First-principles data

| formula | symmetry | case | lab value | functional | remark | highest optical phonon frequency at Γ [1/cm] |
|---|---|---|---|---|---|---|
| V2Ta3 | R-3m | - | - | DFT (PBEsol) | without LO-TO splitting | 219 |
| LiRuF6 | P312 | biaxially strained by +2.4% in the (0001) plane, cell otherwise fixed | - | DFT (r2SCAN) | without LO-TO splitting | 648 |
| bismuth orthoniobate | P2/c | - | BiNbO4 (Pnna): highest zone-centre phonon 894 cm⁻¹ (powder, Raman scattering at room temperature) | SevenNet-0+D3(BJ) (machine-learned potential) | without LO-TO splitting | 717 |
| CsRbY2Se4 | P-6m2 | - | - | DFT (r2SCAN) | without LO-TO splitting | 229 |
| iodine(I) bromide | P21/c | 2 GPa | - | rVV10 | without LO-TO splitting | 201 |
| LiIBr2 | P63/mmc | - | - | DFT (PBEsol) | without LO-TO splitting | 257 |
| BaLuO6Br | P312 | at 6 GPa | - | DFT (PBEsol) | without LO-TO splitting | 649 |
| IrAg5 | Cmmm | - | - | hybrid DFT (HSE06) | without LO-TO splitting | 176 |
| CaAg2Ga | R-3m | - | - | vdW-DF-cx | doubtful: it relaxed to a cell whose proportions differ from the given one's by over 8%; without LO-TO splitting | 234 |
| Rh2In3 | P-3m1 | -1.6% strain applied along the [0001] axis | - | hybrid DFT (HSE06) | without LO-TO splitting | 208 |
| HfTi2Fe3Al6 | Imm2 | - | - | PET-OMat-S (machine-learned potential) | without LO-TO splitting | 411 |
| AgRhSe2 | R-3m | - | - | PET-OMAD-S (machine-learned potential) | without LO-TO splitting | 218 |
| Si4GeSn3 | P2 | - | - | DFT (PBEsol) | without LO-TO splitting | 417 |
| L12-ordered AuNi3 | - | in the AuCu3 lattice | - | MACE-MPA-0 (machine-learned potential) | without LO-TO splitting | 186 |
| Ti3MoCo2 | Fmm2 | - | - | DFT (PBEsol) | without LO-TO splitting | 307 |
| SnSi3Ge6 | Cm | 2 GPa | - | GFN1-xTB (tight binding) | without LO-TO splitting | 365 |
| L12 ZrRh3 | - | - | - | vdW-DF3-opt2 | without LO-TO splitting | 212 |
| LiRh2Al | Fm-3m | - | - | PET-OMat-S (machine-learned potential) | without LO-TO splitting | 441 |
| B19 TiAu | Pmma | -3% biaxial strain in the (100) plane, other dimensions held | - | PET-OMat-S (machine-learned potential) | without LO-TO splitting | 234 |
| Ga5AlN4As2 | P3m1 | - | - | DFT (r2SCAN) | without LO-TO splitting | 640 |
| chalcopyrite CGSe | - | - | highest zone-centre phonon 257 cm⁻¹ (polarised infrared reflectivity) | DFT (PBEsol) | without LO-TO splitting | 244 |
| Mg2Zn3SSe4 | R3m | (10-10) in-plane biaxial strain of +1.6% | - | hybrid DFT (HSE06) | without LO-TO splitting | 328 |
| MgHgZn3Te5 | R3m | - | - | DFT (PBEsol) | without LO-TO splitting | 278 |
| CuTaGe | I4/mmm | - | - | DFT (PBEsol) | without LO-TO splitting | 272 |